## orthorhombic ScReB$_{4}$ (space group Cmmm)
r2SCAN meta-GGA results
volume: 9.7 Å³/atom

## L12 Pt3Zn (space group Pm-3m)
DFT (PBE) results
volume: 15.2 Å³/atom
measured: volume = 14.75 Å³/atom (diffraction)

## tetragonal silver mercuric iodide
r2SCAN meta-GGA results
volume: 38.2 Å³/atom
measured: volume = 36.01 Å³/atom (diffraction)

## tetragonal Dy$_{5}$Tl$_{3}$ (space group I4/mcm), spin-unpolarized
r2SCAN meta-GGA results
volume: 27.9 Å³/atom

## tetragonal La$_{2}$Cu$_{2}$Pb (space group P4/mbm)
r2SCAN meta-GGA results
volume: 24.7 Å³/atom

## tetragonal MgNbN$_{2}$ (space group I4$_{1}$/amd)
r2SCAN meta-GGA results
volume: 10.2 Å³/atom

## trigonal KPt$_{2}$Ga (space group P$\bar{3}$m1)
r2SCAN meta-GGA results
volume: 26.8 Å³/atom

## tetragonal Li$_{4}$ZnBeO$_{4}$ (space group I$\bar{4}$2m)
r2SCAN meta-GGA results
volume: 8.4 Å³/atom

## CdIn2S4 (space group I-4)
HSE06+D3 results
volume: 24.7 Å³/atom
measured: CdIn2S4 (Fd-3m): volume = 22.48 Å³/atom (diffraction)

## rhombohedral La$_{2}$C (space group R$\bar{3}$m)
r2SCAN meta-GGA results
volume: 28.0 Å³/atom

## orthorhombic Pr$_{2}$Sm$_{2}$O$_{4}$Se$_{3}$ (space group Amm2)
HSE06 hybrid DFT results
volume: 19.8 Å³/atom

## orthorhombic SrNiSi (space group Pnma)
r2SCAN meta-GGA results
volume: 22.7 Å³/atom

## Cs3BrCl2 (space group P4/mmm)
r2SCAN+rVV10 results
volume: 35.6 Å³/atom

## Zr2N2S (space group P-3m1)
r2SCAN+rVV10 results
volume: 14.5 Å³/atom
measured: volume = 14.43 Å³/atom (diffraction)

## BaPrFe2Si6 (space group P4mm), no spin
r2SCAN meta-GGA results
volume: 17.5 Å³/atom

## orthorhombic CuTaS$_{3}$ (space group Pnma)
r2SCAN meta-GGA results
volume: 19.9 Å³/atom
measured: volume = 19.80 Å³/atom (diffraction)